Computed values

| Crystal | Space group | Functional | Remark | Result | experiment |
|---|---|---|---|---|---|
| ZrAg2 | I4/mmm | PET-OMAD-S (machine-learned potential) | - | formation energy per atom -0.09 eV atom⁻¹ | - |
| As2O3 | P-3m1 | PBE0 | - | theoretical energy band gap 2.28 eV | As2O3 (phase not stated): band gap = 4.0 eV (approximate value) |
| Mn2Sb2Yb | P-3m1, No. 164 | GGA-PBE | - | theoretical energy band gap 0.00 eV | band gap = 0.4 eV (single crystal, thermal activation of resistance) |
| HfO4W | Pmn21, No. 31 | r²SCAN | doubtful: the average over energy may be far from the value at the Fermi level itself, and can even change the other way | density of electronic states g(E) within roughly 0.4 eV on either side of the Fermi level 0.338 states/eV per atom | - |